Formula, Symmetry, Case, Method, Remark, Computed E_g [eV], observed
W2Au3P5, Pm, ISPIN = 1, r2SCAN+rVV10, -, 0.00, -
Co9B, Cmcm, -, DFT (r2SCAN), -, 0.00, -
CsSi, P-43n, -, hybrid DFT (HSE06), -, 2.14, -
BaTcO3, Pm-3m, -, hybrid DFT (HSE06), -, 2.79, -
ThFe3Ni2, P6/mmm, -, DFT (r2SCAN), -, 0.00, -
Hf6CrMn3Ga2N2, Imma, -, DFT (r2SCAN), -, 0.00, -
Fe3AlC, R-3m, -, DFT (r2SCAN), -, 0.00, -
ScCoPd2, P4/mmm, -, DFT (PBEsol), -, 0.00, -
LiGaSiSe4, Pc, -, HSEsol, -, 3.33, -
Al2WO6, Pbcn, -, hybrid DFT (HSE06), -, 4.01, -
LiGd4H3Cl8, Pm, -, hybrid DFT (HSE06), -, 1.32, -
La2CuTiO6, C2/c, -, hybrid DFT (HSE06), -, 3.00, -
BaCoN, Pnma, -, DFT (r2SCAN), -, 0.00, -
GaReI6, P-1, -, r2SCAN+rVV10, -, 1.10, -
orthorhombic LiGaS2, -, -, QSGW, -, 5.55, "band gap 3.93 eV (300 K, optical absorption)"
Cr3O5, C2/c, -, r2SCANh, -, 0.88, -
LuCrCoSi2, P4/nmm, -, DFT (r2SCAN), -, 0.00, -
anti-La2O3-type Mg3N2, -, -, DFT (r2SCAN), -, 2.34, Mg3N2 (Ia-3): band gap 2.8 eV
Ni2SeS, R3m, -, r2SCAN+rVV10, -, 0.00, -
Ca2SnS4, Cmmm, -, DD-r2SCANH with spin-orbit coupling, -, 2.65, Ca2SnS4 (orthorhombic): band gap 2.32 eV
rock-salt SnS, Fm-3m, -, r2SCAN+rVV10, without spin-orbit coupling, 0.00, SnS (Pnma): band gap 1.07 eV
Cs2NaLuAl2V8Si14O46, P1, -, r2SCAN+U+rVV10, -, 0.70, -
MgB2O4, C222, -, hybrid DFT (HSE06), -, 7.59, -
Sr4SnO5, Cm, -, DFT (r2SCAN), -, 1.69, -
SrW2O7, P-1, -, DFT (r2SCAN), -, 0.98, -
Gd3In5O12, P-3m1, -, hybrid DFT (HSE06), -, 2.57, -
Zn3Mn5O8, Pmc21, -, r2SCAN+U, -, 1.13, -
Dy2Mn3Co7, R3m, -, DFT (r2SCAN), 4f levels left out, 0.00, -
MnOCl, P21/m, -, hybrid DFT (HSE06), -, 2.31, -
TeO3, Im-3, -, DD-r2SCANH with spin-orbit coupling, -, 3.54, "TeO3 (VF3-type rhombohedral (phase I, beta-TeO3), R-3c): band gap 3.25 eV (powder)"
PtOF2, Pbcn, -, r2SCAN+rVV10, -, 1.20, -
KNaVMoO6, P4/nmm, -, DFT (r2SCAN), -, 0.00, -